With DFT (PBEsol), we obtain for Mg3CdO4 [Pm-3m] a cell volume per atom of 11 Å3/atom.

Calculations on Cs$_2$Pb$_2$Br$_3$I$_3$ [Pmmm] (external pressure of 0.5 GPa) with HSE06@PBE yield a calculated smallest valence-to-conduction band gap at the same k-point of 1.531 eV. When Cs2Pb2Br3I3 (alloy, Pnma) is measured, the band gap is 2.17 eV (film, 295 K, optical absorption).

With WC, we obtain for MgGeN2 [R-3m] an elastic Debye temperature θ$_D$ of 818.0 K.

With DFT (PBE), we obtain for Cr$_6$GaPb [Pm$\bar{3}$] a calculated energy band gap of 0.0 eV.

Calculations on SnSi4Ge5 [Cm] with HSE06@PBE yield a calculated smallest valence-to-conduction band gap at the same k-point of 1.163 eV.

Calculations on Li$_6$S$_2$HBr [C2] with PET-OMat-S+D3(BJ) (machine-learned potential) yield a ΔH$_f$ of -1.2 eV per atom.

With DFT (PBEsol), we obtain for Mo$_3$CrN$_4$ [P2/m] ((001) biaxial strain, ε = +3%) (remark: doubtful) a cell volume per atom of 10 Å3/atom.

With SevenNet-l3i5 (machine-learned potential), we obtain for NbRu [R-3m] an energy relative to the CsCl-type phase of 196.0 meV per atom.

With PW91, we obtain for GeScSbTe$_4$ [I$\bar{4}$m2] (+1.5% strain applied along the [001] axis) an energy relative to the unstrained structure of 1.949 meV per atom and a uniaxial stress (tension positive) of 1.337 GPa.

Calculations on Pb$_3$SSe$_2$ [C2/m] ((001) biaxial strain, ε = +3.6%) with DFT (PBEsol) (remark: doubtful: it relaxed to a cell whose proportions differ from the given one's by over 8%) yield an energy relative to the unstrained structure of 16.28 meV per atom and a mean biaxial stress (tension positive) of 2.530 GPa.

Calculations on Ga$_7$AlP$_8$ [P3m1] with PET-OMAD-S (machine-learned potential) yield a ΔH$_f$ of -0.4 eV per atom.

With r2SCAN meta-GGA, we obtain for InI [Cmcm] (remark: without LO-TO splitting) a highest-frequency Γ mode without LO–TO splitting of 82 cm⁻¹.

With MACE-MPA-0 (machine-learned potential), we obtain for Mg$_7$V [Fm$\bar{3}$m] (remark: not the ground state) a G$_{Hill}$ of 19.84 GPa, an aggregate Young's modulus Y (VRH) of 51.28 GPa, an elastic modulus C$_{11}$ of 52.02 GPa, an elastic modulus C$_{12}$ of 35.65 GPa, an elastic modulus C$_{44}$ of 35.37 GPa and a VRH Poisson's ratio of 0.292.

Calculations on PtPd$_2$NiSi$_4$ [Pm] ((001) biaxial strain, ε = -0.8%) with DFT (PBE) yield an a-axis lattice constant of 5.499 Å, a b lattice parameter of 3.457 Å, a lattice parameter c of 6.034 Å, a mass density of 8.381 g/cm3, an average nearest-neighbor distance of 2.394 Å and a smallest first-neighbour distance of silicon of 2.356 Å.

With LDA (VWN), we obtain for PtCdS2 [P4/mmm] a density of electronic states g(E) within roughly 0.2 eV on either side of the Fermi level of 0.326 states/eV per atom and a mean magnitude of the group velocity on the Fermi surface of 8.762 10⁵ m/s.

With r2SCAN meta-GGA, we obtain for GeMn$_2$O$_4$ [Fd$\bar{3}$m] (remark: not the ground state; doubtful: it includes the strain energy of another functional's geometry) a ΔH$_f$ of -1.9 eV per atom.

Calculations on Lu$_4$As$_3$P [Pm$\bar{3}$m] with DFT (PBE) yield a ΔH$_f$ of -1.5 eV per atom.

Calculations on zinc blende ZnSe (+1% strain applied along the [111] axis) with B3PW91 yield a calculated smallest valence-to-conduction band gap at the same k-point of 2.489 eV. Measurements on unstrained ZnSe (cubic, F-43m) find a band gap of 2.6 eV.

Calculations on BiRuFe$_2$O$_6$ [R3] with r2SCAN meta-GGA (remark: doubtful: it includes the strain energy of another functional's geometry) yield a ΔH$_f$ of -1.3 eV per atom.

Calculations on BaPbV$_2$Se$_6$ [P$\bar{6}$m2] (external pressure of 6 GPa) with PW91 yield a density of electronic states g(E) within roughly 0.2 eV on either side of the Fermi level of 0.738 states/eV per atom, a spin polarization P close to the Fermi level of 63.36 % and a maximum local spin moment of 0.540 Bohr magnetons.

With r2SCAN+rVV10, we obtain for hexagonal VReS2Te2 [P-6m2] (-0.75% equibiaxial strain in (0001)) a density of electronic states g(E) within roughly 0.2 eV on either side of the Fermi level of 0.493 states/eV per atom.

Calculations on AgBeN [P2$_1$/c] with PBE+D4 (remark: doubtful: it includes the strain energy of another functional's geometry) yield a ΔH$_f$ of -0.2 eV per atom.

With DFT-LDA, we obtain for TaO2F [P42/mmc] (-1.6% biaxial strain in the (100) plane) an energy relative to the unstrained structure of 15.47 meV per atom and a mean biaxial stress (tension positive) of -11.20 GPa.

Calculations on a sheet of BiSbTe3 with MS2 yield an EA of 4.3 eV.

With DFT (PBEsol), we obtain for chalcopyrite CuInSe$_2$ (applied [100]–[001] shear of +2.25%) a calculated energy band gap of 0.0 eV. As measured, unstrained CuInSe2 (chalcopyrite, I-42d) has a band gap of 1.04 eV (300 K).

Calculations on PbGaSnH [P3m1] with r2SCAN meta-GGA yield a mean magnitude of the group velocity on the Fermi surface of 5.797 10⁵ m/s.

Calculations on Mn$_3$Co$_3$AsP$_2$ [P$\bar{6}$] with DFT (PBEsol) yield a net magnetization of 1.0 μB/atom.

Calculations on HfS$_2$ [Fd$\bar{3}$m] ((111) biaxial strain, ε = +1%) with PBE0@PBE yield a calculated smallest valence-to-conduction band gap at the same k-point of 2.233 eV.

Calculations on PdNiGeSi [Pmc2$_1$] (-1.2% strain applied along the [100] axis) with DFT-LDA yield a maximum first-shell Si–neighbour separation r$_{max}$ of 2.415 Å and a mean transverse strain ε$_{trans}$ of 0.458 %.

Calculations on In2GaAlS6 [Cm] with DFT (PBEsol) yield a cell volume per atom of 21 Å3/atom.

With PET-MAD-S 1.6 (machine-learned potential), we obtain for Hf$_3$Zr$_3$CN$_5$ [Cm] a lowest Γ-point phonon frequency excluding acoustic modes (imaginary reported as negative) of 128.4 cm⁻¹.

With PET-OMAD-S+D3(BJ) (machine-learned potential), we obtain for Mg$_2$SnSiN$_4$ [I$\bar{4}$] ((001) biaxial strain, ε = +3%) a cell volume per atom of 12 Å3/atom.